Computed values

## CaF2 (Fm-3m)
BLYP results
volume: 14.2 Å³/atom
experiment: volume = 13.59 Å³/atom (diffraction)

## rock salt PbTe (Fm-3m, #225)
HSEsol results
volume: 33.4 Å³/atom
experiment: volume = 33.36 Å³/atom (120 K, diffraction)

## CeIn3 (Pm-3m, #221)
DFT (LDA) results
volume: 23.9 Å³/atom
experiment: volume = 25.80 Å³/atom (diffraction)

## NaGe3P3 (Pmc2_1, #26)
AM05 results
volume: 22.7 Å³/atom
experiment: volume = 22.51 Å³/atom (93 K, diffraction)

## Heusler Ru2MnSi (Fm-3m)
DFT-r2SCAN results
volume: 12.7 Å³/atom

## Ag2WO4 (Pnn2)
SCAN results
volume: 13.4 Å³/atom

## wurtzite MgTe (P63mc)
DFT-r2SCAN results
volume: 33.8 Å³/atom
experiment: volume = 33.00 Å³/atom (diffraction)

## Ba2ZnV2O8 (P2_1/c, #14)
optB88-vdW results
volume: 15.3 Å³/atom
experiment: volume = 15.12 Å³/atom (diffraction)

## AuI (P4_2/ncm, #138)
HSEsol results
volume: 33.3 Å³/atom
experiment: volume = 32.48 Å³/atom (diffraction)

## Ba4Ge3S9Cl2 (P6_3, #173)
revPBE results
volume: 30.9 Å³/atom
experiment: volume = 27.96 Å³/atom (293 K, diffraction)

## chalcopyrite CuInS2
optB86b-vdW results
volume: 21.4 Å³/atom
experiment: volume = 21.22 Å³/atom (diffraction)

## cuprostibite (Cu2Sb)
rVV10 results
volume: 17.1 Å³/atom
experiment: volume = 16.28 Å³/atom (diffraction)